trigonal BaScRhO6 (No. 163), (0001)-plane biaxial strain: -2% by PET-OMat-S (machine-learned potential) → volume 15.7 Å³/atom
triclinic C4H10O (No. 1) by r2SCAN+D3(BJ) → volume 7.2 Å³/atom; vs measured: volume 7.99 Å³/atom (110 K, diffraction)